Within DFT (PBEsol), orthorhombic MgCdZn$_{2}$O$_{4}$ [Amm2] (remark: without LO-TO splitting) is found to have an ω$_{max}$(Γ) of 576 1/cm. a rhombohedral CaPbS$_{2}$(11$\bar{2}$0) slab [R$\bar{3}$m] (t$_{film}$ = 6.1 Å) was studied in DFT (PBE), where its conduction band minimum below the vacuum level equals 3.48 eV. Within DFT (PBE), a hexagonal KMo$_{3}$S$_{3}$(0001) slab [P6$_{3}$/m] (t$_{film}$ = 10.9 Å) (remark: doubtful: it includes the strain energy of another functional's geometry) is found to have a γ$_{surf}$ of 1.02 J/m^2. orthorhombic Co$_{2}$NiSi$_{6}$ [Immm] was studied in MACE-MPA-0 (machine-learned potential), where its mean atomic volume equals 13.1 Å³/atom. The (110) face of Mo (molybdenum) (t$_{film}$ = 13.4 Å) was studied in DFT (PBE), where its work function φ equals 4.52 eV. In experiments on it, the work function is 4.95 eV ((110) face). Within PW91, LaPrZn6Si4 [P6/mmm] (remark: doubtful: the run may have ended in a false, metastable or unconverged electronic or spin state) is found to have a density of states within about 0.4 eV of the Fermi energy of 0.481 states/eV per atom, a spin polarization P close to the Fermi level of 9.64 % and a maximum atom-resolved spin moment of 2.605 μ_B. triclinic Al$_{3}$Ga$_{5}$Te$_{2}$Se$_{2}$S$_{4}$ [P1] was studied in DFT (PBE), where its formation energy per atom equals -0.55 eV per atom. a tetragonal CeCuSb$_{2}$(100) slab [P4/nmm] (t$_{film}$ = 4.3 Å) was studied in DFT (PBEsol), where its γ$_{surf}$ equals 0.94 J/m^2. Within DFT (PBEsol), a F substitutional on O in antiperovskite Ca$_{3}$PbO [Pm$\bar{3}$m] (1 in every 7 substituted) is found to have a substitution energy of 1.14 eV. Within DFT (PBEsol), P substituting for S in Sr4SSe3 [R-3m] (1 in 4) is found to have a length of lattice vector a of 4.369 Å, a c-axis lattice parameter of 42.35 Å, a ⟨d⟩ from the doped site to its 6 NNs of 3.060 Å and a relative change in volume per atom of 0.595 %. Within DFT (PBEsol), Bi substituting for Ti in TiSiC2 [P63mc] (25% Bi) is found to have a total magnetization of the cell of 0.999 μ_B and a maximum atom-resolved spin moment of 0.215 μ_B. Within DFT (PBE), a monoclinic PdNiGeSi(001) slab [P2$_{1}$/m] (t$_{film}$ = 18.0 Å) (remark: doubtful: it includes the strain energy of another functional's geometry) is found to have a γ$_{surf}$ of 1.18 J/m^2. Within MACE-MPA-0+D3(BJ) (machine-learned potential), a neutral Al interstitial in MgInAlO4 [R3m] (28-atom cell, from the pure elements) is found to have an energy of formation of 3.84 eV.